Calculated properties

Formula  Symmetry  System  Functional  Remark  Highest zone-center phonon [cm-1]  measured
tetragonal YCd<sub>4</sub>PO<sub>4</sub>  No. 123  -  SevenNet-l3i5 (machine-learned potential)  without LO-TO splitting  429  -
orthorhombic Ca<sub>3</sub>PSb  No. 25  under biaxial strain of -2.25% in the (010) plane  DFT (PBEsol)  without LO-TO splitting  276  -
Sc3InN4  P4/mmm  -  PET-OMat-S (machine-learned potential)  without LO-TO splitting  596  -
zinc-blende carborundum  -  [001] axis strained uniaxially by -1.5%  PBE+D3(BJ)  without LO-TO splitting  803  unstrained SiC (3C (zinc blende), F-43m): highest zone-centre phonon = 797.5 cm⁻¹ (292 K, FTIR reflectance)
trigonal Hf<sub>4</sub>S<sub>7</sub>Se  No. 156  (0001) in-plane biaxial strain of -2.25%, no out-of-plane cell relaxation  PBE+D3(BJ)  without LO-TO splitting  339  -
monoclinic Ga<sub>2</sub>AlAs<sub>2</sub>Sb  No. 8  -  PET-MAD-S 1.6 (machine-learned potential)  without LO-TO splitting  365  -
hexagonal NbAl<sub>5</sub>  No. 182  -  DFT (PBE)  without LO-TO splitting  358  -
rhombohedral Sn<sub>3</sub>PtS<sub>8</sub>  No. 166  (0001) in-plane biaxial strain of +1.6%, no out-of-plane cell relaxation  DFT (PBEsol)  without LO-TO splitting  336  -
trigonal Zn<sub>3</sub>CSe  No. 156  -  MACE-MPA-0 (machine-learned potential)  without LO-TO splitting  325  -
tetragonal SnGe  No. 119  -  PET-OMat-S (machine-learned potential)  without LO-TO splitting  135  -
rhombohedral GaBNSb  No. 160  -  SevenNet-0 (machine-learned potential)  without LO-TO splitting  995  -
4H-germanium carbide  -  (0001) in-plane biaxial strain of +2%, no out-of-plane cell relaxation  MACE-MPA-0 (machine-learned potential)  without LO-TO splitting  662  -
Ge<sub>2</sub>SSe  -  freestanding sheet, uniaxial ε = +4% along the shortest lattice translation  DFT (PBEsol)  without LO-TO splitting  319  -
tetragonal Li<sub>2</sub>PbTa<sub>2</sub>O<sub>7</sub>  No. 139  -  DFT (PBE)  without LO-TO splitting  758  -
rhombohedral TlNaCl<sub>2</sub>  No. 166  using the KNaCl<sub>2</sub> cell parameters  DFT (PBE)  without LO-TO splitting  170  -
titanium mononitride (TiN)  -  [111] axis strained uniaxially by -3.6%  DFT (PBE)  without LO-TO splitting  532  -